Calculated properties

We ran GGA-PBEsol on Hg5Se4Te [I-4m2] (under uniaxial strain of -2% in the [001] direction) and found that its volume is 29.8 Å³ per atom. When B2 AuTi [Pm-3m] is calculated with MACE-MPA-0 (machine-learned potential), the volume is 17.5 Å³ per atom. When AuTi (Pm-3m) is measured, the volume is 17.23 Å³/atom (diffraction). We ran PET-OMat-S (machine-learned potential) on PbSnSe2 [R-3m] and found that its volume is 28.9 Å³ per atom. We ran GGA-PBEsol on InN4Y3 [R-3m] (under uniaxial strain of -1.6% in the [0001] direction) and found that its volume is 13.7 Å³ per atom. When AgAl3Cu [P3m1] is calculated with PET-OMat-S (machine-learned potential), the volume is 16.6 Å³ per atom. When Mn2CoNi [P4/mmm] is calculated with MACE-MPA-0 (machine-learned potential), the volume is 12.3 Å³ per atom. When 2H-copper scandium oxide is calculated with AM05, the volume is 12.7 Å³ per atom. Measurements on it find a volume of 12.77 Å³/atom (100 K, diffraction). When CdMg2O3 [Immm] is calculated with MACE-MPA-0 (machine-learned potential), the volume is 11.1 Å³ per atom. When Ti2Se3S [Cm] is calculated with r²SCAN+rVV10, the volume is 21.5 Å³ per atom. We ran GGA-PBEsol on cobalt monogermanide (CoGe) [F-43m] and found that its volume is 17.5 Å³ per atom. When LiRuY2 [Fm-3m] is calculated with SevenNet-l3i5 (machine-learned potential), the volume is 21.2 Å³ per atom. We ran r²SCAN on InAl5N5Sb [P3m1] (+1% biaxial strain in the (0001) plane) and found that its volume is 14.2 Å³ per atom. We ran GGA-PBE on MgCuO2 [Pmn21] and found that its volume is 12.0 Å³ per atom. When OTeTi [P3m1] is calculated with GGA-PBE, the volume is 20.5 Å³ per atom. We ran GGA-PBEsol on CoLuRh [Imma] (-3% (001) biaxial strain) and found that its volume is 14.9 Å³ per atom. When O5TaV [I4mm] (P = 4 GPa) is calculated with GGA-PBE, the volume is 16.7 Å³ per atom. Experiment gives O5TaV (Pnma) at ambient pressure a volume of 16.19 Å³/atom (diffraction).